## HfSn3O8 (Cmmm), Al substituting for Sn (site 1 of 2), 1 in 6
DFT (PBE) results
remark: doubtful: the cell isn't fully relaxed
total spin moment per cell: 0.003 μ_B
highest spin moment of any atom: 0.000 μ_B

## In3AsSb2 (11-20) (P-3m1), 8.2 Å thick
DFT (r2SCAN) results
remark: doubtful
N(E) within ~0.2 eV of EF: 0.322 states/eV per atom

## Al3PAs2 (Imm2), neutral antisite As on the P sublattice, supercell size: 30 atoms, reference: pure elements
DFT (r2SCAN) results
formation energy E_f: 0.23 eV

## SiO2 (P1), substitutional Ga on the Si site (site 1 of 4), site fraction 1/8
DFT (PBEsol) results
total spin moment per cell: 1 μ_B
highest spin moment of any atom: 0.212 μ_B

## In2AlGaP3As (Cm)
r2SCAN+D3(BJ) results
remark: doubtful: it includes the strain energy of another functional's geometry
formation enthalpy: -0.46 eV per atom

## CSi3 (P-4m2), neutral antisite Si on the C sublattice, periodic cell with 32 atoms
GFN1-xTB (tight binding) results
N(E) within ~0.4 eV of EF: 0.104 states/eV per atom

## Ga3P2Sb (010) (Imm2), 6.1 Å thick
hybrid DFT (HSE06) results
E_vac − E_CBM: 4.60 eV

## FeB-type ZrGe (100), 10.5 Å thick
DFT (PBE) results
remark: doubtful: it includes the strain energy of another functional's geometry
surface energy per unit area: 2.04 J/m2

## rutile TiO2 (110) (P42/mnm), 16.2 Å thick
r2SCAN+rVV10 results
VBM depth below vacuum: 7.62 eV
experiment: ionisation energy 8.2 eV ((110) face)

## Ga3SbS4 (I4/mmm)
DFT (PBEsol) results
formation enthalpy: -0.36 eV per atom

## HfZrO4 (P-4m2), neutral vacancy on the Hf sublattice, supercell size: 24 atoms, reference: pure elements
DFT (PBE) results
formation energy E_f: 16.16 eV

## WMoS2Te2 (Cm), 2D sheet, 2 monolayers
HSE06@PBE results
E_vac − E_CBM: 3.52 eV